MACE-MPA-0+D3(BJ) (machine-learned potential) run on Li4SrB2O6 (space group P42/mnm) finished: highest zone-centre vibration of the computed cell = 1286 cm⁻¹
GGA-PBE run on SnBiSbTe4 (space group R3m), sheet, 1 layer (remark: doubtful) finished: ionization potential = 4.99 eV
GGA-PBE run on Li2IrReO6 (space group R-3), neutral vacant rhenium site (Vac_{Re}), 40-atom cell (remark: doubtful) finished: net spin moment of the cell = 5.002 μB, largest spin moment on one atom = 0.738 μB
GGA-PBEsol run on Ga4P3As (space group Amm2) (remark: doubtful) finished: static permittivity = 13.4
GGA-PBEsol run on Ba2SrWO6 (space group R-3), neutral W-on-Ba antisite, 30-atom cell, from the pure elements finished: defect formation energy = 6.50 eV
AM05 run on TaNbW2C4 (space group P3m1), neutral vacant carbon site (Vac_{C}) (next to 3 Nb and 3 W), 32-atom cell, from the pure elements (remark: doubtful: it includes the strain energy of another functional's geometry) finished: defect formation energy = 0.51 eV
GGA-PBE run on wurtzite gallium arsenide, gallium-site scandium (Sc_{Ga}), 1 in 24 (remark: doubtful: it includes the strain energy of another functional's geometry) finished: substitution energy = -0.72 eV
PBE+D3(BJ) run on GeSiO4 (space group Cmmm) (remark: doubtful: it includes the strain energy of another functional's geometry) finished: energy of formation = -2.19 eV per atom
r2SCAN+rVV10 run on W2SSeTe2 (space group P3m1), P substituting for S, 1 in 4 finished: lattice constant a = 3.400 Å, lattice constant c = 13.45 Å, mean distance from the doped site to its 3 nearest neighbours = 2.418 Å, change in volume per atom = 0.043 %
GGA-PBEsol run on ZrTiSi4 (space group F222) finished: volume = 15.1 Å³ per atom
HSE06@PBE run on SnPtS2Se2 (space group Pm), sheet, 2 layers (remark: doubtful) finished: electron affinity = 4.28 eV
GGA-PBEsol run on Zn2SeTe (space group Pm), tellurium-site antimony (Sb_{Te}) (site 1 of 3), 1 in 6 finished: lattice constant a = 7.211 Å, lattice constant b = 4.083 Å, lattice constant c = 10.20 Å, mean distance from the doped site to its 4 nearest neighbours = 2.574 Å, change in volume per atom = -0.235 %
GGA-PBEsol run on Zr4Al2SbP (space group Pm) finished: density of states within about 0.4 eV of the Fermi level = 0.396 states/eV per atom, energy of mixing from Zr2AlSb and Zr2AlP in the Pmn21 structure = 15.95 meV/atom
GGA-PBE run on HfZrTi2O8 (space group I-4) finished: lattice constant a = 4.984 Å, lattice constant c = 10.53 Å
vdW-DF-C09 run on NiSb2Te4 (space group R-3m), ultrathin sheet, 2 layers finished: work function = 4.20 eV
PET-OMat-S (machine-learned potential) run on PbSnSTe (space group R3m) finished: volume = 30.0 Å³ per atom
DFT-LDA run on Sb2STe2 (space group R3m), ultrathin sheet, 3 layers (remark: doubtful) finished: work function = 4.22 eV [measured: Sb2STe2 (R-3m): work function = 5 eV (single crystal, (0001) face, two-photon photoemission)]
GGA-PBE run on Ta2NbC3(1 1 0) surface (space group I4/mmm), 9.0 Å film finished: surface energy = 1.56 J/m²
r²SCAN run on GeS2O6 (space group P21/c) finished: mean distance from Ge to its 6 nearest neighbours = 1.888 Å
GGA-PBEsol run on YScN2, thin film exposing the (110) face, about 10 Å thick ({100} on the underlying cubic axes), with Ga for the outermost Y finished: ionization potential = 4.80 eV
DFT-LDA run on VTaNbC3 (space group P3m1), niobium-site titanium (Ti_{Nb}), 1 in 4 (remark: doubtful: the cells may differ in a second way, such as a distortion that only some of them made, so their differences needn't come from the stated change) finished: density of states within about 0.4 eV of the Fermi level = 0.378 states/eV per atom
GGA-PBEsol run on Mg2NiZnSn2(11-20) surface (space group R3m), 8.7 Å film finished: density of states within about 0.2 eV of the Fermi level = 0.509 states/eV per atom
DFT-LDA run on Ni2GeSi (space group P21/m) (remark: doubtful: it includes the strain energy of another functional's geometry) finished: energy of formation = -0.49 eV per atom
GGA-PBE run on GaAl2P3 (space group P3m1), (11-20) surface, 5.8 Å film finished: ionization potential = 5.59 eV
GGA-PBE run on TaTiSi2(11-20) surface (space group R-3m), 7.1 Å film (remark: doubtful: it includes the strain energy of another functional's geometry) finished: surface energy = 1.79 J/m²
PBE0@PBE run on CuPt-ordered Ga2PAs finished: theoretical band gap = 2.47 eV [measured: Ga2PAs (alloy, F-43m): band gap = 2.0 eV (300 K)]
PET-OMat-S (machine-learned potential) run on VPtSi (space group F-43m) finished: volume = 16.5 Å³ per atom
r²SCAN run on TaW2 (space group P-3m1) finished: density of states within about 0.2 eV of the Fermi level = 0.440 states/eV per atom
GGA-PBE run on Cs2MnS2 (space group Ibam) finished: lattice constant a = 7.447 Å, lattice constant b = 14.00 Å, lattice constant c = 6.537 Å, density = 3.752 g/cm³, mean distance to the nearest neighbour = 2.900 Å, mean distance from Mn to its 4 nearest neighbours = 2.455 Å [measured: a = 7.589, b = 13.781, c = 6.414 Å (diffraction, on the paper's own axes)]
optB88-vdW run on LaThIr6B4 (space group P6/mmm) (remark: doubtful: it includes the strain energy of another functional's geometry) finished: energy of mixing from ThIr3B2 and LaIr3B2 in the P6/mmm structure = -5.105 meV/atom
PET-OMAD-S (machine-learned potential) run on Cs3KNa4Se4 (space group P-43m) (remark: doubtful: the cell and its end members may not have kept one structure) finished: energy of mixing from KNaSe and CsNaSe in the F-43m structure = 5.571 meV/atom
AM05 run on AuIn4(1 0 0) surface (space group C2/m), 6.0 Å film finished: work function = 3.79 eV